Simulation summary

[HSE06@PBE] SrCaZr2O6 (space group No. 121), [001] axis strained uniaxially by -2%: theoretical smallest direct gap = 5.803 eV
[r2SCAN] LiPt6Zn (space group P4/mmm): energy of formation = -0.4 eV per atom
[LDA] cubic barium metatitanate, under an applied pressure of 2 GPa: volume = 12 Å³ per atom [experimental value: BaTiO3 (Pm-3m) at ambient pressure: volume = 13.61 Å³/atom (diffraction)]
[WC] BaMnSb2 (space group No. 139), under an applied pressure of 3 GPa: volume = 27 Å³ per atom [experimental value: BaMnSb2 (I4/mmm) at ambient pressure: volume = 31.22 Å³/atom (diffraction)]